DFT results

optB88-vdW run on NiAuIn (F-43m) finished: volume per atom = 18 Å³/atom
PET-OMat-S (machine-learned potential) run on bct In finished: volume per atom = 27 Å³/atom [experiment: volume = 25.49 Å³/atom (diffraction)]
LDA run on MgZnSi2P4 (Cm) finished: volume per atom = 19 Å³/atom
SevenNet-l3i5 (machine-learned potential) run on triclinic SrLiAuGeS2Se2 (P1) finished: volume per atom = 25 Å³/atom
HSE06 run on monoclinic Ni8SnGe (C2/m) finished: volume per atom = 13 Å³/atom
LDA run on wurtzite GaN (P6_3mc) finished: volume per atom = 12 Å³/atom [experiment: volume = 11.52 Å³/atom (diffraction)]
HSE06 run on tetragonal LuZrTi2P2 (I4mm), biaxial ε_∥ = +1.5%, (001) plane finished: volume per atom = 17 Å³/atom
PBEsol run on orthorhombic InGa2AlAs4 (Amm2) finished: volume per atom = 24 Å³/atom